compound & symmetry & case & lab value & functional & remark & result \\
\hline
SnReS4 & P2/m & - & - & rVV10 & - & average DOS within approximately ±0.2 eV of the Fermi level 0.616 states/eV per atom \\
Ga3AlB2N6 & Amm2 & pressurized to 2 GPa & - & rev-vdW-DF2 & - & longest Al–neighbour distance in the first coordination sphere 1.789 angstrom; volume change -5.637 % \\
YLaAl2O6 & P2_1/c & - & - & DFT-PBEsol & - & E_form -3.2 eV per atom \\
AlBNAs & P-6m2 & - & - & DFT (LDA) & - & electron effective mass 0.15 mₑ \\
SnCuO2 & - & two-dimensional crystal, uniaxial ΔL/L_0 = +1.2% along the in-plane direction orthogonal to a shortest lattice vector & - & DFT-PBE & - & WF 5.2 eV \\
rock-salt NaI & - & - & melting point 661 °C, or 934 K (rock-salt) & DFT-r2SCAN & - & m.p. 889.4 K \\
Zn3GeO4 & R3m & - & - & DFT (LDA) & doubtful: the gap is so narrow that the bands may be crossed or inverted & computed minimum direct band gap 0.694 eV \\
CdZnSe2 & R3m & - & - & DFT-PBEsol & - & lowest zone-center optical phonon frequency (negative if imaginary) 40.74 1/cm \\
β-Si3N4 & - & -1.6% strain applied along the [0001] axis & - & DFT-PBE & - & mean lateral strain ε_lat 0.284 % \\
CsLiClI & R3m & - & - & DFT-PBE & - & atomic volume 35 Å^3/atom \\
AuAlO2 & P4/mmm & - & - & MACE-MPA-0 (machine-learned potential) & doubtful: it includes the strain energy of another functional's geometry & E_form -1.2 eV per atom \\
As2Te3 & C2/m & - & volume 28.45 Å³/atom (diffraction) & r2SCAN+D4 & - & atomic volume 29 Å^3/atom \\
ZnCdSeTe & Pmm2 & - & - & PET-OMat-S (machine-learned potential) & - & atomic volume 30 Å^3/atom \\
Ag6MnO4 & P42/nmc & - & - & DFT-r2SCAN & - & computed band gap on the k-point mesh, which may exceed the true gap (0 if below 0.1 eV) 0.00 eV \\
TiTa3Co8 & P3m1 & +1.5% strain applied along the [0001] axis & - & EAM (force field) & - & strain energy per atom 1.807 meV per atom; stress along the uniaxial loading direction (positive for tension) 2.974 GPa \\
α-BiB3O6 & C2 & - & - & DFT-PBEsol & - & computed minimum direct band gap 4.171 eV \\